crystal, symmetry, functional, result, experiment
rock-salt ThN, Fm-3m, BLYP, lattice constant a 5.242 angstrom, "a = 5.159 Å (NaCl type, 298 K, melted, up to 1.2% oxygen impurity, Debye-Scherrer X-ray diffraction)"
orthorhombic ZnSb, Pbca, vdW-DF3-opt2, lattice constant a 6.251 angstrom; unit-cell edge length b 7.743 angstrom; c-axis lattice parameter 8.127 angstrom, "a = 6.205, b = 7.746, c = 8.103 Å (orthorhombic ZnSb, 300 K, powder XRD, on the paper's own axes)"
Zr5Ge3, "P6_3/mcm, hexagonal", HSE06+D3, lattice constant a 7.952 angstrom; c-axis lattice parameter 5.480 angstrom, "a = 8.049, c = 5.613 Å (hexagonal Mn5Si3-type, powder, XRD Rietveld refinement)"
rock salt europium(II) selenide, -, PBE0, lattice constant a 6.213 angstrom, a = 6.191 Å (298 K)
CuLa3O2S3, "Pnma, orthorhombic", PBE+D3, lattice constant a 13.945 angstrom; unit-cell edge length b 3.906 angstrom; c-axis lattice parameter 12.420 angstrom, "a = 14.032, b = 3.934, c = 12.521 Å (diffraction, on the paper's own axes)"
pyrite-type NiS2, Pa-3, RPBE, lattice constant a 5.716 angstrom, a = 5.668 Å (vaesite)
wurtzite zinc sulphide, -, rVV10, lattice constant a 3.852 angstrom; c-axis lattice parameter 6.330 angstrom, "a = 3.814, c = 6.258 Å (hexagonal)"
Be2BO4H, "Pbca, orthorhombic", DFT-PBEsol, lattice constant a 4.427 angstrom; unit-cell edge length b 9.804 angstrom; c-axis lattice parameter 12.078 angstrom, "a = 4.43, b = 9.776, c = 12.194 Å (diffraction, on the paper's own axes)"
NbRh3, Pm-3m, r²SCAN+D4, lattice constant a 3.856 angstrom, a = 3.865 Å (diffraction)
sulvanite VCu3S4, "P-43m, cubic", r²SCAN+D3, lattice constant a 5.325 angstrom, "a = 5.38 Å (H2_4, diffraction)"
diyttrium carbide electride, "R-3m, rhombohedral", r²SCAN0, lattice constant a 3.636 angstrom; c-axis lattice parameter 18.194 angstrom, "a = 3.625, c = 17.964 Å (diffraction)"
Mo4GaS8, "F-43m, cubic", HSEsol, lattice constant a 9.648 angstrom, a = 9.74 Å (diffraction)
PbCsI2Br, "Pnma, orthorhombic", vdW-DF-cx, lattice constant a 8.969 angstrom; unit-cell edge length b 11.609 angstrom; c-axis lattice parameter 8.494 angstrom, -
Na3Li(SO4)2·6H2O, "R3c, rhombohedral", PBE+D3, lattice constant a 8.409 angstrom; c-axis lattice parameter 30.143 angstrom, "a = 8.44, c = 30.19 Å"
Sn4As3, "R-3m, rhombohedral", optB86b-vdW, lattice constant a 4.117 angstrom; c-axis lattice parameter 36.315 angstrom, "a = 4.09, c = 36.06 Å (laitakarite type)"
GaSm4SbS9, "Aea2, orthorhombic", DFT-PBE, lattice constant a 13.737 angstrom; unit-cell edge length b 14.103 angstrom; c-axis lattice parameter 14.433 angstrom, "a = 13.64, b = 13.983, c = 14.166 Å (293 K, diffraction, on the paper's own axes)"